Within DFT (r2SCAN), VSnS4 (P21/c) is found to have a magnetic moment of 0.25 Bohr magnetons per atom.
NdIrSi3 (I4mm) was studied in DFT (r2SCAN), where its magnetic moment equals 0.63 Bohr magnetons per atom.
A (110) slab of Ni8Ir2Fe (C2/m) (3.4 Å thin film) was studied in vdW-DF, where its magnetic moment equals 0.86 Bohr magnetons per atom.
Within DFT-PBEsol, Cu2UGe2 (I4/mmm) is found to have a magnetic moment of 0.50 Bohr magnetons per atom. Experimentally, it has a saturation moment per atom of 0.348 μB (single crystal, 2 K, SQUID magnetometry).
The (11-20) surface of RuTlF6 (R-3m) (3.8 Å film) was studied in DFT-PBEsol, where its magnetic moment equals 0.38 Bohr magnetons per atom.
Within DFT-PBEsol, a (11-20) slab of Al4AgCo2 (R3m) (4.2 Å thin film) is found to have a magnetic moment of 0.37 Bohr magnetons per atom.
Within hybrid DFT (HSE06), a (100) slab of GaNiO3 (R-3) (8.2 Å thin film) is found to have a magnetic moment of 0.20 Bohr magnetons per atom.
A (110) slab of Cr2CoSe4 (C2/m) (6.8 Å thin film) was studied in HISS, where its magnetic moment equals 1.00 Bohr magnetons per atom.